Computed values

NaMgMoF6 (P4_2nm) / r²SCAN+U / atomic volume: 12.7 Å3/atom
ScIr2In (Fm-3m) / r2SCAN / atomic volume: 16.5 Å3/atom
Co3NiBeB3 (Pmn21) / PBEsol / atomic volume: 7.8 Å3/atom
Fr2NiPdF6 (P4/mmm) / r²SCAN+U / atomic volume: 16.2 Å3/atom
MnHg4 (C2/m) / r2SCAN / atomic volume: 22.7 Å3/atom
K6Mn2Mo5O20 (P1) / r²SCAN+U / atomic volume: 17.7 Å3/atom
Cs2PbSnI6 (R3) / HSE06 / atomic volume: 54.5 Å3/atom
NaPt2AlO6 (C2) / r²SCAN+rVV10 / atomic volume: 12.7 Å3/atom
Na4FeO4 (P-1) / r2SCAN / atomic volume: 13.1 Å3/atom [experiment: volume 13.48 Å³/atom (diffraction)]
LiAuF2 (P4_2/mcm) / r2SCAN / atomic volume: 15.2 Å3/atom
Ba5Ru2O9Br2 (P6_3/mmc) / r²SCAN+rVV10 / atomic volume: 21.4 Å3/atom
Lu2RhAu3In2 (P-4m2) / r2SCAN / atomic volume: 19.5 Å3/atom